When Mg5ZnO6 (C2/m, #12) is calculated with GGA-PBE, the electron effective mass is 0.32 m_e.

We ran GGA-PBEsol on CdGa4As4S (R3m, #160) and found that its formation energy is -0.4 eV/atom.

We ran PBE+U on BaSr2MnF10 (Cmcm, #63) and found that its magnetic moment is 0.2 μB/atom.

When CaMg2Bi2 (P-3m1, #164) (+0.5% [1-100] uniaxial strain) is calculated with r2SCAN0, the calculated smallest direct gap is 2.057 eV.

When VTaO4 (Pnc2, #30) is calculated with GGA-PBE, the magnetic moment is 0.3 μB/atom.

We ran SevenNet-0 (machine-learned potential) on CsTlBr3 (Pm-3m) and found that its volume is 41 Å³/atom.

When In8P5As3 (Pm) is calculated with GFN1-xTB (tight binding) (remark: without LO-TO splitting), the highest zone-center phonon is 342 cm-1.

When GeBiSbTe4 (P2/m, #10) (biaxially strained by +2% in the (100) plane) is calculated with GGA-PBE, the volume is 32 Å³/atom.

When ScGaN2 (P4/mmm) is calculated with GGA-PBEsol, the lattice constant a is 3.086 Å, the lattice constant c is 4.397 Å, the density is 5.660 g/cm³ and the mean distance to the nearest neighbour is 2.182 Å.

We ran GGA-PBE on Li2Pb2Mg2O5 (P-3m1) (remark: doubtful) and found that its mean electronic relative permittivity is 8.145.

We ran GGA-PBE on MgO (Pm-3n) and found that its energy relative to the wurtzite structure is 63.16 meV/atom.

We ran GGA-PBEsol on RuCoNiSi6 (I4mm) (at 3 GPa) and found that its lattice constant a is 3.766 Å, its lattice constant c is 16.78 Å, its density is 5.403 g/cm³, its mean distance to the nearest neighbour is 2.314 Å, its shortest distance from Co to its first shell of neighbours is 2.281 Å and its longest distance from Co to its first shell of neighbours is 2.309 Å.

We ran r2SCAN+rVV10 on Zr2WSiO8 (R3m, #160) (remark: doubtful: it includes the strain energy of another functional's geometry) and found that its formation energy is -2.7 eV/atom.

We ran GGA-PBE on AgNbO3 (R3c, #161) and found that its volume is 13 Å³/atom. Experimentally, AgNbO3 (Pbcm) has a volume of 12.15 Å³/atom (292 K, diffraction).

We ran GGA-PBEsol on CoFe2 (Fmmm) (-3% biaxial strain in the (001) plane, other dimensions held) and found that its magnetic moment is 2.2 μB/atom.

We ran SCAN on MgAl2S2Se2 (R-3m, #166) ((0001) biaxial strain, ε∥ = -2.4%, ε⊥ = 0) and found that its hole mass (harmonic mean over directions) is 0.920 m_e.

When ReMnAl2Si2 (P-4m2) is calculated with GGA-PBEsol (remark: not the ground state), the density is 6.523 g/cm³, the mean distance to the nearest neighbour is 2.474 Å, the lattice constant a is 3.956 Å, the lattice constant c is 5.715 Å and the mean distance from the Si site to its 10 nearest neighbours is 2.684 Å.

When MgSnO2 (P4mm, #99) is calculated with vdW-DF-cx, the calculated smallest direct gap is 1.783 eV.

When TaNbAl6 (C2/m, #12) (at 4 GPa) is calculated with GGA-PBEsol, the lattice constant a is 9.259 Å, the lattice constant b is 3.791 Å, the lattice constant c is 7.583 Å, the density is 5.959 g/cm³, the mean distance to the nearest neighbour is 2.679 Å and the shortest distance from Al to its first shell of neighbours is 2.677 Å.

When AlGaSe2Te (R3m) is calculated with rev-vdW-DF2, the calculated band gap is 0.0 eV.

When PdS2 (P63/mmc, #194) is calculated with optB88-vdW (remark: doubtful: it includes the strain energy of another functional's geometry), the energy relative to the Pbca structure is 362.5 meV/atom.

When a sheet of SnGeO2 is calculated with GGA-PBEsol, the mean in-plane Young's modulus of the sheet is 13.93 N/m.

When Sc3In2N5 (I4/mmm, #139) is calculated with MACE-MPA-0 (machine-learned potential), the formation energy is -1.0 eV/atom.

We ran GGA-PBEsol on SnGeTe2 (R-3m, #166) (biaxially strained by -2% in the (11-20) plane) and found that its volume is 28 Å³/atom.

We ran GGA-PBEsol on rock-salt ScP (at 4 GPa) (remark: without LO-TO splitting) and found that its highest zone-center phonon is 345 cm-1.

When Heusler TmAu2In (Fm-3m, #225) is calculated with PET-OMat-S (machine-learned potential), the volume is 21 Å³/atom. Measurements on TmAu2In (Fm-3m) find a volume of 20.14 Å³/atom (diffraction).

When InGa2AlO6 (R3, #146) (R3-ordered, unlike-pair fraction 23%) is calculated with GGA-PBEsol, the energy relative to the R3 order with 54% unlike pairs is 3.216 meV/atom.

When TiTa2Al9 (Fmmm) (+1% biaxial strain in the (001) plane) is calculated with PET-OMat-S (machine-learned potential) (remark: without LO-TO splitting), the highest zone-center phonon is 360 cm-1.

When CuSbI4 (P2/m, #10) is calculated with DFT-LDA, the density is 5.900 g/cm³, the mean distance to the nearest neighbour is 2.815 Å, the lattice constant a is 6.658 Å, the lattice constant b is 4.089 Å, the lattice constant c is 7.177 Å and the β of the conventional cell is 93.60 °.

We ran PET-MAD-S 1.6+D3(BJ) (machine-learned potential) on SrCaZrTiO6 (I-4, #82) (+1% [100] uniaxial strain) and found that its energy relative to the unstrained cell is 0.840 meV/atom and its uniaxial stress, positive in tension is 2.159 GPa.

We ran GGA-PBE on Si6Ge5Sn (Cm, #8) and found that its calculated band gap is 0.2 eV.

When WC (Fm-3m, #225) is calculated with DFT-LDA, the volume is 10 Å³/atom. In the lab, WC (P-6m2) shows a volume of 10.38 Å³/atom (300 K, diffraction).